Q: What does r²SCAN give for cubic SnMoZr₆ (space group Pm3̄, no. 200)?
A: The ρ_calc is 7.323 g/cm3, the mean NN distance is 2.820 Å, the lattice parameter a is 5.570 Å and the mean distance between the zirconium site and the 14 closest atoms is 3.237 Å.

Q: What does PBEsol give for Al5P2As2Sb (space group I-4m2)?
A: The elastic stiffness c33 is 105.0 GPa, the elastic stiffness c44 is 48.77 GPa, the Poisson's ratio (Voigt–Reuss–Hill average) is 0.276, the estimated Vickers hardness (empirical correlation) is 5.817 GPa, the aggregate compressional wave velocity V_P is 6.072 km/s and the transverse wave speed c_T in a polycrystalline solid is 3.378 km/s.

Q: What does r²SCAN give for monoclinic Ag₅YBa₂S₆ (space group C2/m, no. 12) (+0.5% biaxial strain in the (010) plane)?
A: The total energy per atom referenced to zero strain is 0.380 meV per atom and the half-trace of the in-plane stress tensor (compression negative) is 0.518 GPa.

Task: estimate the LDA result for tetragonal TiAg₂BeSe₄ (space group I4̄, no. 82).
Answer: theoretical bandgap 0.92 eV

Q: What does PBEsol give for monoclinic PbAg₂Br₄ (space group C2/m, no. 12) (+1.5% biaxial strain in the (010) plane)?
A: The maximum distance from Pb to its first-shell neighbors is 3.033 Å and the ε_⊥ (normal to the (010) plane) is -1.363 %.

Q: What does PBEsol give for tetragonal Ca₄AsSeSCl (space group I4̄m2, no. 119) (+1% uniaxial strain along [100])?
A: The lowest zone-center optical phonon frequency (negative if imaginary) is 88.92 cm^-1.

Task: estimate the PBEsol result for MgO (space group Fm-3m) (+1.6% uniaxial strain along [110]).
Answer: mean atomic volume 9.5 Å3/atom
As measured, unstrained MgO (Fm-3m) has a volume of 9.28 Å³/atom (77 K, diffraction).

Task: estimate the PBEsol result for MgZn3S4 (space group P3m1).
Answer: E_f -0.95 eV per atom

Task: estimate the optB88-vdW result for Hf2CSe (space group R3m).
Answer: E_f -1.24 eV per atom

Q: What does r²SCAN give for rhombohedral Sn₃C₆Si (space group R3m, no. 160) (remark: without LO-TO splitting)?
A: The highest Γ-point phonon frequency is 1046 cm^-1.

Task: estimate the LDA result for orthorhombic TaB₂ (space group Pmmn, no. 59).
Answer: average DOS within approximately ±0.2 eV of the Fermi level 0.501 states/eV per atom

Q: What does vdW-DF-C09 give for Heusler AlNi₂Mn?
A: The theoretical bandgap is 0.00 eV.

Task: estimate the r2SCAN+D3(BJ) result for tetragonal Nb₃Te₂ (space group I4/mmm, no. 139) (-2% biaxial strain in the (001) plane).
Answer: lattice parameter a 3.422 Å, lattice constant c 18.51 Å, ρ_calc 8.179 g/cm3, mean NN distance 2.856 Å, d_min(Te–first shell) 2.856 Å and maximum distance from Te to its first-shell neighbors 3.033 Å

Task: estimate the vdW-DF2 result for hcp Fe (remark: without LO-TO splitting).
Answer: highest Γ-point phonon frequency 298 cm^-1

Q: What does WC give for L12 TiPd3 (space group Pm-3m) (+2% biaxial strain in the (001) plane) (remark: without LO-TO splitting)?
A: The highest Γ-point phonon frequency is 224 cm^-1.

Q: What does LDA give for orthorhombic AlGa₂ScN₄ (space group Amm2, no. 38)?
A: The reciprocal of the direction-averaged inverse hole effective mass is 1.682 m₀.

Task: estimate the LDA result for tetragonal CuAgPS₄ (space group I4̄, no. 82) (-4.5% biaxial strain in the (001) plane, other dimensions held).
Answer: average DOS within approximately ±0.2 eV of the Fermi level 0.771 states/eV per atom, total energy per atom referenced to zero strain 22.26 meV per atom and half-trace of the in-plane stress tensor (compression negative) -4.201 GPa

Q: What does PBEsol+SOC give for orthorhombic Cu₃SrO₄ (space group Cmmm, no. 65) (-1.5% uniaxial strain along [010])?
A: The total magnetic moment per atom is 0.05 μB per atom.

Task: estimate the PBEsol result for rhombohedral MnPbF₆ (space group R3̄m, no. 166).
Answer: elastic stiffness c44 22.99 GPa, maximum atom-resolved spin moment 2.474 Bohr magnetons, Poisson's ratio (Voigt–Reuss–Hill average) 0.363, aggregate compressional wave velocity V_P 3.858 km/s, transverse wave speed c_T in a polycrystalline solid 1.788 km/s and θ_D from the mean sound velocity 257.4 K

Task: estimate the HSE06 result for monoclinic AlRuO₄ (space group P2₁/c, no. 14).
Answer: maximum atom-resolved spin moment 0.619 Bohr magnetons

Task: estimate the PET-MAD-S 1.6 (machine-learned potential) result for rhombohedral Cd₃BeS₂Se₂ (space group R3m, no. 160).
Answer: E_f -0.58 eV per atom

Task: estimate the HSE06 result for Sc4GeSe2O (space group P2/m).
Answer: mean atomic volume 18.1 Å3/atom

Task: estimate the PBEsol result for tetragonal Ga₅RhLa (space group P4/mmm, no. 123).
Answer: lattice parameter a 4.366 Å, lattice constant c 6.960 Å, ρ_calc 7.390 g/cm3 and mean NN distance 2.700 Å

Task: estimate the EAM (force field) result for PtNi (space group R-3m).
Answer: mean atomic volume 12.7 Å3/atom

Task: estimate the r²SCAN result for trigonal RaP₂O₆ (space group P3̄1m, no. 162).
Answer: mean atomic volume 12.2 Å3/atom

Task: estimate the PBEsol result for trigonal Al₂Hf₄CF (space group P3̄m1, no. 164).
Answer: theoretical bandgap 0.00 eV

Q: What does HSE06 give for A15 Cr₃Ge (-4.5% biaxial strain in the (111) plane, other dimensions held) (remark: without LO-TO splitting)?
A: The highest Γ-point phonon frequency is 406 cm^-1.

Q: What does HSE06 give for InAl2As2Sb (space group Cm)?
A: The mean atomic volume is 26.7 Å3/atom.

Q: What does PET-OMat-S (machine-learned potential) give for tetragonal CoFe₂Ge (space group P4/mmm, no. 123) (+0.5% biaxial strain in the (100) plane) (remark: without LO-TO splitting)?
A: The highest Γ-point phonon frequency is 275 cm^-1.

Q: What does r2SCAN+rVV10 give for Na2O (space group P-3m1)?
A: The ρ_calc is 2.004 g/cm3, the mean NN distance is 2.276 Å, the lattice parameter a is 3.634 Å, the lattice constant c is 4.490 Å and the mean distance between the sodium site and the 3 closest atoms is 2.276 Å.
As measured, Na2O (Fm-3m) has a density of 2.36 g/cm³.

Task: estimate the PET-OMat-S+D3(BJ) (machine-learned potential) result for SrZnGeS4 (space group I-4) (remark: without LO-TO splitting).
Answer: highest Γ-point phonon frequency 389 cm^-1

Task: estimate the r²SCAN result for chalcopyrite MgSiP2 (space group I-42d).
Answer: lowest zone-center optical phonon frequency (negative if imaginary) 133.2 cm^-1, directionally averaged lattice thermal conductivity κ_L at 300 K 27.28 W/(m K), κ_L (⊥ c, 300 K) 27.43 W/(m K), phonon thermal conductivity along the c-axis at 300 K 26.96 W/(m K) and average lattice thermal conductivity of the isotopically pure crystal at 300 K 27.94 W/(m K)